Relaxed structures from a DFT study of Y on Si's site in SiO2 (P3221)

They can include metastable forms and reference structures, such as a clean host or a free molecule. Learned potentials proposed many of the starting structures, and made any amorphous part.

A periodic cell (O48Si23Y, charge +2, atomic moments summing to 0.8 μB), relaxed in r2SCAN with forces of up to 0.24 eV/Å left:
72
Lattice="-4.9196 -8.521 0 -9.8392 0 0 0 0 -10.8317" pbc="T T T"
Si -10.888 -1.833 -10.581
O -7.256 -6.106 -10.293
O -12.031 -5.889 -10.208
O -7.214 -2.619 -9.985
O -4.721 -1.826 -10.013
O -2.168 -2.512 -9.654
O -9.681 -6.95 -9.644
O -4.689 -6.566 -9.63
O -9.599 -1.457 -9.517
Si -6.224 -6.235 -9.122
Si -11.125 -6.55 -9.03
Si -8.415 -2.519 -8.977
Si -3.596 -2.249 -8.946
O -9.112 -3.894 -8.583
O -12.024 -7.791 -8.488
O -6.479 -7.579 -8.202
O -6.155 -4.977 -8.128
O -3.95 -3.585 -8.113
O -3.403 -1.015 -7.918
Y -14.002 -8.197 -7.783
O -10.944 -5.54 -7.785
O -7.996 -1.747 -7.511
Si -9.905 -4.434 -7.257
Si -7.405 -8.484 -7.165
Si -4.923 -4.469 -7.195
O -6.567 -1.697 -7.137
O -4.152 -5.829 -6.659
O -10.665 -3.227 -6.52
O -1.189 -0.671 -6.416
O -8.809 -5.046 -6.262
O -8.33 -7.621 -6.208
O -13.039 -8.023 -5.854
O -5.481 -3.697 -5.914
Si -6.218 -2.3 -5.564
Si -1.21 -2.06 -5.49
Si -13.299 -6.508 -5.306
Si -8.414 -6.271 -5.307
O -2.706 -2.263 -4.971
O -11.943 -5.805 -4.829
O -7.594 -2.463 -4.802
O -6.94 -6.019 -4.73
O -5.148 -1.518 -4.622
O -10.048 -1.87 -4.264
O -4.496 -6.621 -4.092
O -9.478 -6.449 -4.121
Si -3.835 -2.118 -3.825
Si -10.955 -6.121 -3.561
Si -8.603 -2.157 -3.591
Si -5.996 -6.444 -3.496
O -4.149 -3.577 -3.182
O -6.488 -7.817 -2.829
O -11.45 -7.4 -2.73
O -8.677 -3.5 -2.701
O -8.197 -0.903 -2.678
O -10.961 -4.79 -2.641
O -3.312 -1.202 -2.602
O -5.997 -5.283 -2.388
Si -5 -4.113 -1.912
Si -12.375 -8.313 -1.788
Si -2.538 -0.047 -1.785
Si -9.83 -4.074 -1.731
O -5.837 -2.868 -1.34
O -8.585 -7.596 -1.166
O -13.479 -7.358 -1.063
O -10.389 -2.837 -0.871
O -9.273 -5.119 -0.673
O -4.098 -4.735 -0.706
O -6.576 -0.483 -0.603
O -1.637 -0.538 -0.502
Si -6.06 -1.917 -0.068
Si -8.73 -6.468 -0.036
Si -3.645 -6.12 -0.034
